With GGA-PBE, we obtain for RbCuMnN2 [P-4m2, #115] a DOS near EF (about ±0.2 eV) of 0.397 states/eV per atom, a spin polarization near the Fermi level of 90.70 % and a highest spin magnetic moment among all atomic sites of 2.656 μB. With GGA-PBEsol, we obtain for KFe2As2 [I4/mmm, #139] a DOS near EF (about ±0.2 eV) of 0.847 states/eV per atom, a spin polarization near the Fermi level of -65.08 % and a highest spin magnetic moment among all atomic sites of 0.812 μB. Calculations on SrNaIn2 [Fm-3m] (-1.6% uniaxial strain along [110]) with GGA-PBE yield a DOS near EF (about ±0.2 eV) of 0.528 states/eV per atom, a Fermi velocity averaged over the Fermi surface of 7.787 10⁵ m/s, a strain energy per atom of 0.458 meV per atom and a σ_uniaxial (tensile > 0) of -0.340 GPa. Experimentally, unstrained MnO2 (rutile, P42/mnm) has an ordered moment of 2.34 μB (for Mn, neutron scattering). Calculations on pyrolusite (MnO2) (+2% uniaxial strain along [001], other dimensions held) with GGA-PBEsol yield a DOS near EF (about ±0.2 eV) of 0.228 states/eV per atom, a highest spin magnetic moment among all atomic sites of 2.476 μB, a strain energy per atom of 4.580 meV per atom and a σ_uniaxial (tensile > 0) of 8.747 GPa. Calculations on Bi2PbSnO6 [P4/mmm, #123] with DFT-LDA (remark: doubtful) yield a DOS near EF (about ±0.2 eV) of 0.290 states/eV per atom. With GGA-PBE, we obtain for TaNbAsP [Pmm2, #25] (remark: doubtful) a DOS near EF (about ±0.2 eV) of 0.143 states/eV per atom. Calculations on MoAg [Cmmm, #65] (-2.4% biaxial strain in the (100) plane) with rSCAN yield a DOS near EF (about ±0.2 eV) of 0.666 states/eV per atom and a Fermi velocity averaged over the Fermi surface of 5.993 10⁵ m/s. With DFT-LDA, we obtain for MoSi2-type Hf2Cu a DOS near EF (about ±0.2 eV) of 0.494 states/eV per atom and a Fermi velocity averaged over the Fermi surface of 4.084 10⁵ m/s. With GGA-PBE, we obtain for tetragonal WSi2 (-0.75% biaxial strain in the (100) plane) a DOS near EF (about ±0.2 eV) of 0.088 states/eV per atom, a strain energy per atom of 2.555 meV per atom and an average in-plane stress (tensile positive) of -3.955 GPa. Calculations on Li4VH4 [I4/m] with GGA-PBEsol (remark: not the ground state; doubtful) yield a DOS near EF (about ±0.2 eV) of 0.049 states/eV per atom and a spin polarization near the Fermi level of -99.21 %. Calculations on Cu2OSe [P-4m2, #115] (+1.6% biaxial strain in the (001) plane, other dimensions held) with GGA-PBE yield a DOS near EF (about ±0.2 eV) of 0.451 states/eV per atom, a Fermi velocity averaged over the Fermi surface of 4.606 10⁵ m/s, a strain energy per atom of 3.876 meV per atom and an average in-plane stress (tensile positive) of 2.584 GPa. Calculations on Cu2PbSnTe4 [I-4, #82] (+2.4% biaxial strain in the (100) plane, other dimensions held) with PBE+D3 yield a DOS near EF (about ±0.2 eV) of 0.584 states/eV per atom, a strain energy per atom of 10.31 meV per atom and an average in-plane stress (tensile positive) of 1.893 GPa. Calculations on Hf2TaS5Se [P3m1, #156] (+3% uniaxial strain along [1-100], other dimensions held) with GGA-PBE yield a DOS near EF (about ±0.2 eV) of 0.280 states/eV per atom. Calculations on TaTiC2 [P4/mmm] with GGA-PBEsol yield a DOS near EF (about ±0.2 eV) of 0.294 states/eV per atom and a Fermi velocity averaged over the Fermi surface of 6.998 10⁵ m/s. Calculations on Ti2CN [R-3m, #166] (at 2.5 GPa) with r²SCAN+rVV10 yield a DOS near EF (about ±0.2 eV) of 0.314 states/eV per atom and a Fermi velocity averaged over the Fermi surface of 6.332 10⁵ m/s. Calculations on IrAu [Pm-3m, #221] with GGA-PBEsol yield a DOS near EF (about ±0.2 eV) of 1.578 states/eV per atom, a Fermi velocity averaged over the Fermi surface of 3.610 10⁵ m/s, a directionally averaged bare plasma frequency of 7.341 eV and a mean ρ0 × λ over crystal directions of 4.834 10⁻¹⁶ Ω m². With revPBE, we obtain for Ba2BiTaO6 [P4/mmm, #123] (at 7.5 GPa) (remark: doubtful) a DOS near EF (about ±0.2 eV) of 0.109 states/eV per atom. With GGA-PBE, we obtain for CrMoN2 [P-3m1, #164] (+1.5% biaxial strain in the (0001) plane) (remark: doubtful) a DOS near EF (about ±0.2 eV) of 0.707 states/eV per atom, a Fermi velocity averaged over the Fermi surface of 4.172 10⁵ m/s, a strain energy per atom of 7.972 meV per atom and an average in-plane stress (tensile positive) of 9.147 GPa. Calculations on TiTaW2Mo4 [P4/mmm, #123] (+2.25% biaxial strain in the (001) plane, other dimensions held) with GGA-PBEsol yield a DOS near EF (about ±0.2 eV) of 0.607 states/eV per atom, a strain energy per atom of 27.98 meV per atom and an average in-plane stress (tensile positive) of 12.55 GPa. Calculations on PtPdNi2Si4 [Pm, #6] (+1.6% biaxial strain in the (010) plane) with GGA-PBE yield a DOS near EF (about ±0.2 eV) of 0.288 states/eV per atom. Calculations on TaNbP2 [Pmm2] with r²SCAN+rVV10 yield a DOS near EF (about ±0.2 eV) of 0.165 states/eV per atom. Calculations on NbWN2Cl2 [Cm] (+2.4% biaxial strain in the (100) plane, other dimensions held) with PBE+D3(BJ) yield a DOS near EF (about ±0.2 eV) of 0.288 states/eV per atom, a strain energy per atom of 19.07 meV per atom and an average in-plane stress (tensile positive) of 8.258 GPa. With DFT-LDA, we obtain for Si3CSn2 [P3m1, #156] (+3% biaxial strain in the (0001) plane) a DOS near EF (about ±0.2 eV) of 0.092 states/eV per atom, a strain energy per atom of 19.09 meV per atom and an average in-plane stress (tensile positive) of 4.998 GPa. With GGA-PBE, we obtain for Mo6GaAs [Pm-3, #200] (+2% biaxial strain in the (001) plane, other dimensions held) (remark: doubtful) a DOS near EF (about ±0.2 eV) of 0.507 states/eV per atom.